Simulation summary

Formula; Space group; Case; Theory; Remark; Result; experiment
AlSBr; #31; on the lattice of GaSBr; r²SCAN+D3(BJ); -; "mean distance to the nearest neighbour 2.255 Å; mean distance from the Al site to its 4 nearest neighbours 2.279 Å"; -
CsZn4BiAs2; #123; at 2 GPa; r2SCAN; -; density of states within about 0.2 eV of the Fermi level 0.079 states/eV per atom; -
Lu5YO9; P3m1; -; r²SCAN+rVV10; -; formation energy -3.86 eV/atom; -
L12 VPd3; -; -; MEAM (force field); not the ground state; bulk modulus 221 GPa; VPd3 (I4/mmm): bulk modulus 180.3 GPa (ultrasonic sound velocities at 10 MHz)
AuCrS2; #166; +1% biaxial strain in the (10-10) plane; r²SCAN50; -; "largest spin moment on one atom 3.038 μB; energy relative to the unstrained cell 3.016 meV/atom; mean in-plane stress, positive in tension 2.464 GPa"; -
Fe2AlSi; #123; -3.6% biaxial strain in the (100) plane; PBEsol; -; "density of states within about 0.2 eV of the Fermi level 0.782 states/eV per atom; mean Fermi velocity 2.974 10⁵ m/s; energy relative to the unstrained cell 36.97 meV/atom; mean in-plane stress, positive in tension -16.08 GPa"; -
corundum-type V2O3; R-3c; -2.4% biaxial strain in the (10-10) plane; r2SCAN; -; lowest optical phonon at the zone centre (negative if imaginary) 226.9 cm⁻¹; -
Sr2LaNbO6; #12; -; MACE-MPA-0 (machine-learned potential); -; formation energy -3.15 eV/atom; -